Sm2EuBeO5 (P21/c): calculated and measured properties

### Volume
| source | value | notes |
|---|---|---|
| r2SCAN | 12.25 Å³/atom | calculated |
| expt. | 12.15 Å³/atom | diffraction |